Calculated properties

DFT (r2SCAN) predicts that brownmillerite In2Sr2O5 has an average volume per atom of 16 Å3/atom. When In2Sr2O5 (Ima2) is measured, the volume is 15.46 Å³/atom (diffraction).
DFT-LDA predicts that cubic indium(III) phosphide (F-43m) (under uniaxial strain of +1.5% in the [110] direction) has an average volume per atom of 25 Å3/atom. In the lab, unstrained InP (F-43m) shows a volume of 25.41 Å³/atom (diffraction).
SevenNet-0 (machine-learned potential) predicts that Ta2HfC3 (P-3m1) (under uniaxial strain of -1% in the [1-100] direction) has an average volume per atom of 12 Å3/atom.
SevenNet-0 (machine-learned potential) gives BiSrO2I (Cmcm) (-1% biaxial strain parallel to (010)) an average volume per atom of 24 Å3/atom. Experiment gives unstrained BiSrO2I (Cmcm) a volume of 22.80 Å³/atom (diffraction).